Simulation summary

| crystal | symmetry | expt. | theory | remark | formation enthalpy [eV/atom] |
|---|---|---|---|---|---|
| Fe$_{7}$CoMnNi$_{5}$ | P4mm, #99 | - | MACE-MPA-0 (machine-learned potential) | - | -0.02 |
| Sc$_{2}$ZnSiO$_{6}$ | P2$_{1}$/c, #14 | - | SevenNet-0+D3(BJ) (machine-learned potential) | - | -2.92 |
| Pb$_{2}$HfTiO$_{6}$ | P4/mmm, #123 | - | DFT-r2SCAN | - | -2.68 |
| BaSb2 | P6/mmm | - | DFT-PBEsol | - | -0.67 |
| La4BiSb3 | Pm-3m | - | DFT-r2SCAN | - | -1.48 |
| GeTa$_{2}$C$_{2}$Sn | P3m1, #156 | - | LAK | doubtful: it includes the strain energy of another functional's geometry | 0.38 |
| Mn$_{2}$CrCo | Pmm2, #25 | - | DFT (LDA) | doubtful: it includes the strain energy of another functional's geometry | 0.03 |
| Li$_{4}$AuF$_{5}$ | R$\bar{3}$m, #166 | - | DFT-PBE | - | -2.43 |
| CdIn$_{2}$GeO$_{6}$ | R3, #146 | - | DFT (LDA) | doubtful: it includes the strain energy of another functional's geometry | -1.79 |
| GdAl$_{3}$BC$_{2}$ | P6$_{3}$mc, #186 | - | PBE+U | - | -0.11 |
| SrSi$_{6}$N$_{8}$ | Imm2, #44 | - | PBEsol+D3(BJ) | - | -1.47 |
| SnCdO$_{2}$ | P4mm, #99 | - | PBEsol+D3(BJ) | doubtful: it includes the strain energy of another functional's geometry | -1.03 |
| CaInAs | P6$_{3}$/mmc, #194 | - | DFT-PBE | doubtful: it includes the strain energy of another functional's geometry | -0.44 |
| MgZn$_{4}$SnO$_{6}$ | P3m1, #156 | - | DFT-r2SCAN | doubtful: it includes the strain energy of another functional's geometry | -1.68 |
| Ag$_{3}$Cu$_{3}$Sn$_{2}$ | Pmm2, #25 | - | PET-OMAD-S (machine-learned potential) | - | 0.03 |
| Ag$_{3}$In$_{2}$Sn | P4/mmm, #123 | - | DFT (LDA) | - | 0.04 |
| L12 ScAl3 | Pm-3m | formation enthalpy = -174 kJ/mol (L12 ordered cubic, 300 K) | DFT (LDA) | - | -0.50 |
| ordered PtGe$_{0.125}$Si$_{0.875}$ | Pm, #6 | - | DFT (LDA) | doubtful: it includes the strain energy of another functional's geometry | -0.67 |
| W3MoS7Se | P3m1 | - | optB88-vdW | doubtful: it includes the strain energy of another functional's geometry | -0.98 |
| Gd$_{2}$CoC$_{4}$ | Ibam, #72 | - | PBE+U | - | -0.21 |
| Mg$_{2}$Cr$_{3}$FeO$_{8}$ | C2/m, #12 | - | PBE+U | - | -2.50 |
| In$_{2}$Ni$_{3}$Sn$_{2}$ | C2/m, #12 | - | DFT-PBE | - | 0.04 |
| CsBiV$_{2}$O$_{7}$ | Pmc2$_{1}$, #26 | - | PBE+U | - | -2.20 |
| Ta2MoHg | Fm-3m | - | DFT-PBEsol | - | 0.27 |
| MgZnO2 | P3m1 | - | DFT-PBEsol | - | -2.10 |
| PbZnTe2 | P-4m2 | - | DFT-PBE | - | -0.36 |
| Ti$_{4}$C$_{3}$N | Pm$\bar{3}$m, #221 | - | DFT-PBEsol | - | -1.31 |
| Rb2Mg5Sn3 | I4/mmm | - | DFT (LDA) | - | -0.28 |
| boron monophosphide | P$\bar{6}$m2, #187 | BP (F-43m): formation enthalpy = -115 kJ/mol, or -0.598 eV per atom (give or take 0.024, from β-rhombohedral boron and white phosphorus, at 298 K, by fluorine combustion calorimetry) | DFT-PBE | - | 0.87 |
| AuBS2 | I-42d | - | PET-OMAD-S (machine-learned potential) | - | -0.14 |
| Al$_{4}$P$_{2}$AsSb | Pmm2, #25 | - | DFT-PBEsol | doubtful: it includes the strain energy of another functional's geometry | -0.39 |
| Na$_{2}$Be$_{3}$S$_{4}$ | P$\bar{6}$m2, #187 | - | DFT-PBEsol | - | -0.94 |